Calculations on K2NiF4-type Sr2TiO4 with PBE yield a volume of 13.9 Å^3/atom. Measurements on it find a volume of 13.58 Å³/atom (diffraction).